Calculated properties

formula, symmetry, theory, elastic shear modulus [GPa], elastic modulus (E) [GPa], ν, theoretical density [g cm⁻³], bulk modulus of elasticity [GPa], elastic anisotropy index Aᵁ, lab value
V4Mo2Ru3, "P-3m1, No. 164", r²SCAN, 99.6, 265, 0.33, 9.34, 260, 0.08, -
Ca2RhIr3Sn4, "P-4m2, No. 115", r²SCAN, 25.6, 71.5, 0.40, 9.56, 116, 0.40, -
LaMg2PtIn, I4mm, r²SCAN, 23.8, 63.6, 0.33, 6.90, 64.0, 1.1, -
BaPd4Bi12, "Im-3, No. 204", r2SCAN+rVV10, 18.7, 51.4, 0.38, 10.4, 68.8, 1.1, -
SnIrO4, Cmmm, r²SCAN, 89.3, 238, 0.33, 9.04, 228, 3.0, -
C11H12N4O8Zn2, "P-1, No. 2", r2SCAN+rVV10, 8.6, 23.0, 0.34, 2.22, 17.0, 5.4, -
BaSr2Al5, "P63/mmc, No. 194", r²SCAN, 29.7, 71.9, 0.21, 3.41, 41.3, 0.03, -
GdY7O12, "I212121, No. 24", r²SCAN, 65.0, 170, 0.31, 5.37, 148, 0.11, -
PbZrO3, R-3, r2SCAN+rVV10, 28.2, 71.5, 0.27, 7.00, 26.2, 5.0, "PbZrO3 (Pbam): density 8.3 g/cm³; PbZrO3 (orthorhombic (I), Pbam): bulk modulus 154 GPa (Birch-Murnaghan fit with K' fixed at 4, high-pressure X-ray diffraction)"
perovskite dysprosium manganite, -, r2SCAN+U, 79.6, 208, 0.30, 7.79, 175, 0.25, "bulk modulus 170 GPa (orthorhombic perovskite, 300 K, synchrotron powder XRD in diamond anvil cell)"
K3H5P4O14, C2/c, r²SCAN, 15.0, 37.2, 0.24, 2.39, 23.6, 1.4, -
Mg2Rh3As, "R-3m, No. 166", r²SCAN, 64.2, 169, 0.32, 7.58, 152, 0.47, -
Sc(O2)(PO4), "P21/c, No. 14", r²SCAN, 15.8, 43.5, 0.38, 2.11, 59.0, 0.17, -
Rb2TcF6, P-3m1, r²SCAN, 15.4, 39.3, 0.28, 4.31, 29.4, 0.20, -
AgTi3S6, "P-31c, No. 163", r²SCAN, 26.9, 69.0, 0.28, 3.76, 47.6, 3.3, -
TmTl3, Pm-3m, r²SCAN, 15.3, 42.1, 0.37, 12.5, 55.7, 0.50, -
La4Sb2PTe, "P2/m, No. 10", r2SCAN+rVV10, 36.3, 91.4, 0.26, 6.09, 63.5, 1.5, -
SrPdSi3, "I4mm, No. 107", r²SCAN, 46.8, 120, 0.28, 4.97, 93.1, 0.22, -
Y2Ir3Si5, "Ibam, No. 72", r²SCAN, 72.7, 192, 0.32, 9.00, 175, 0.37, -
Cu2GeTeS2, "Imm2, No. 44", r²SCAN, 33.0, 85.7, 0.30, 5.19, 70.9, 0.76, -
moncheite (platinum ditelluride), -, r2SCAN+rVV10, 35.5, 88.3, 0.24, 9.97, 45.5, 2.6, density 10.16 g/cm³ (moncheite)
PtGa5, I4/mcm, r²SCAN, 54.2, 137, 0.27, 8.78, 96.3, 0.42, -
diantimony trisulfide, "R-3m, No. 166", r2SCAN+rVV10, 22.4, 56.0, 0.25, 4.63, 32.1, 1.7, "Sb2S3 (Pnma): bulk modulus 26.9 GPa; Sb2S3 (stibnite, Pnma): density 4.63 g/cm³ (specific gravity of mineral)"
γ-trigermanium tetranitride, "Fd-3m, No. 227", r²SCAN, 182, 438, 0.20, 6.56, 247, 0.66, "shear modulus 188 GPa (laser ultrasonics), density 6.57 g/cm³ (γ, spinel), bulk modulus 296 GPa (γ)"